We ran G₀W₀@r2SCAN on α-GeSe in Pnma, orthorhombic (start: r²SCAN) and found that its lowest direct r2SCAN+G0W0 bandgap is 1.50 eV and its r2SCAN-based G0W0 direct–fundamental gap difference is 0.31 eV. Experimentally, GeSe (Pnma) has a smallest direct gap of 1.15 eV (single crystal, room-temperature absorption).
When Zn2InAl3Se8 in C2 (start: r²SCAN) is calculated with G₀W₀@r2SCAN, the lowest direct r2SCAN+G0W0 bandgap is 3.20 eV and the r2SCAN-based G0W0 direct–fundamental gap difference is 0.00 eV.
We ran G₀W₀@r2SCAN on Tl4CaTe3 in I4/mcm (start: r²SCAN) and found that its lowest direct r2SCAN+G0W0 bandgap is 1.25 eV and its r2SCAN-based G0W0 direct–fundamental gap difference is 0.51 eV.
We ran G₀W₀@r2SCAN on triclinic cadmium aluminum lead arsenide CdAl₃PbAs₅ in P1, triclinic (start: r²SCAN) and found that its lowest direct r2SCAN+G0W0 bandgap is 1.26 eV and its r2SCAN-based G0W0 direct–fundamental gap difference is 0.00 eV.
When cubic PtSbAs in P2₁3, cubic (start: r²SCAN) is calculated with G₀W₀@r2SCAN, the lowest direct r2SCAN+G0W0 bandgap is 0.78 eV and the r2SCAN-based G0W0 direct–fundamental gap difference is 0.36 eV.
We ran G₀W₀@r2SCAN on BaHfSe3 in Pnma (start: r²SCAN) and found that its lowest direct r2SCAN+G0W0 bandgap is 1.44 eV and its r2SCAN-based G0W0 direct–fundamental gap difference is 0.00 eV.
When hexagonal rubidium silver phosphide Rb₅AgP₂ in P6₃/mmc, hexagonal (start: r²SCAN) is calculated with G₀W₀@r2SCAN, the lowest direct r2SCAN+G0W0 bandgap is 1.21 eV and the r2SCAN-based G0W0 direct–fundamental gap difference is 0.17 eV.
We ran G₀W₀@r2SCAN on orthorhombic cesium lithium scandium oxide CsLi₂ScO₃ in Ama2, orthorhombic and found that its lowest direct r2SCAN+G0W0 bandgap is 5.84 eV and its r2SCAN-based G0W0 direct–fundamental gap difference is 0.00 eV.
When monoclinic rubidium lithium hafnium oxide RbLiHfO₃ in C2/c, monoclinic is calculated with G₀W₀@r2SCAN, the lowest direct r2SCAN+G0W0 bandgap is 6.89 eV and the r2SCAN-based G0W0 direct–fundamental gap difference is 0.03 eV.
When cubic magnesium mercury telluride Mg₃HgTe₄ in P-43m, cubic (start: r²SCAN) is calculated with G₀W₀@r2SCAN, the lowest direct r2SCAN+G0W0 bandgap is 2.56 eV and the r2SCAN-based G0W0 direct–fundamental gap difference is 0.00 eV.
When fergusonite HoNbO₄ is calculated with G₀W₀@r2SCAN (remark: 4f levels left out), the lowest direct r2SCAN+G0W0 bandgap is 5.90 eV and the r2SCAN-based G0W0 direct–fundamental gap difference is 0.13 eV. Experimentally, HoNbO4 (C2/c) has an optical gap of 4.93 eV (from a fit with excitons, not a Tauc plot, at room temperature, by diffuse reflectance, on a powder).
We ran G₀W₀@r2SCAN on orthorhombic indium aluminum phosphide InAl₂P₃ in Cmc2₁, orthorhombic (start: r²SCAN) and found that its lowest direct r2SCAN+G0W0 bandgap is 2.98 eV and its r2SCAN-based G0W0 direct–fundamental gap difference is 0.20 eV.